r2SCAN predicts that Be substituting for Mg in MgAs2 in I4122 (1 in 16) has a lattice constant a of 7.898 Å, a lattice constant c of 4.566 Å, a mean distance from the doped site to its 4 nearest neighbours of 2.419 Å and a change in volume per atom of -1.966 %.

rVV10 gives a Sb substitutional on Te (Sb_Te) (next to 1 V and 2 Zr) in VZr₃Te₈ in R3̄m (1 in 16) a lattice constant a of 7.845 Å, a lattice constant c of 20.88 Å, a mean distance from the doped site to its 3 nearest neighbours of 2.891 Å and a change in volume per atom of -0.608 %.

PBEsol predicts that FeCo4Ni3B4 in Amm2 (remark: doubtful) has a lattice constant a of 7.049 Å, a lattice constant b of 4.153 Å and a lattice constant c of 6.935 Å.

r2SCAN predicts that B8 MgTe has a lattice constant a of 4.210 Å and a lattice constant c of 6.863 Å.

r2SCAN gives Mg4LaGa3 in P4/mmm a lattice constant a of 4.504 Å and a lattice constant c of 8.890 Å.

PBEsol gives a film, in (101̄0) orientation, of Sn₂InPd₂Au (about 12 Å thick (on the ordered crystal's own axes)) a lattice constant a of 4.584 Å, a lattice constant b of 6.385 Å, a mean distance to the nearest neighbour of 2.730 Å and a height between the outermost atoms of 10.20 Å.

r2SCAN gives NbLa₂MgO₆ in R3̄ a lattice constant a of 5.753 Å, a lattice constant c of 13.30 Å, a density of 6.415 g/cm³, a mean distance to the nearest neighbour of 2.114 Å and a shortest distance between two atoms of 2.034 Å.

PBEsol predicts that Rh₃V₂ in Immm has a lattice constant a of 2.705 Å, a lattice constant b of 3.575 Å, a lattice constant c of 13.77 Å, a density of 10.24 g/cm³, a mean distance to the nearest neighbour of 2.577 Å and a shortest distance between two atoms of 2.554 Å.

r2SCAN gives Sc2Zr2Ag in I4/mmm a lattice constant a of 3.216 Å, a lattice constant c of 21.37 Å, a density of 5.713 g/cm³, a mean distance to the nearest neighbour of 3.077 Å and a shortest distance between two atoms of 2.985 Å.

r2SCAN predicts that a vanadium substitutional on Mo (next to 4 S and 2 Te) in a sheet of Mo₂S₃Te (1 in 12) has a lattice constant a of 3.283 Å, a lattice constant b of 5.652 Å, a height between the outermost atoms of 3.481 Å, a mean distance from the doped site to its 6 nearest neighbours of 2.466 Å and a change in area per atom of 0.525 %.

PBEsol predicts that Ni₂GdO₄ in I4₁/a has a lattice constant a of 5.573 Å and a lattice constant c of 9.515 Å.

r2SCAN gives GaV₂Ta in P4/mmm a lattice constant a of 3.204 Å and a lattice constant c of 5.744 Å.

r2SCAN gives CrAu12In3 in P4/mmm a lattice constant a of 4.188 Å and a lattice constant c of 16.48 Å.

r2SCAN predicts that In₂AgZr in P4/mmm has a lattice constant a of 4.434 Å and a lattice constant c of 4.232 Å.

As measured, ZnSr2TeO6 (C2/m) has b = 5.62 Å (room-temperature powder XRD, on the paper's own axes). r2SCAN gives ZnSr₂TeO₆ in C2/m a lattice constant a of 9.710 Å, a lattice constant b of 5.612 Å and a lattice constant c of 5.671 Å.

r2SCAN gives an As substitutional on Ru (AsRu) (site 2 of 2) in 9R-RuBaO₃ (1 in 6) a lattice constant a of 5.732 Å, a lattice constant c of 21.65 Å, a mean distance from the doped site to its 6 nearest neighbours of 1.858 Å and a change in volume per atom of -0.240 %.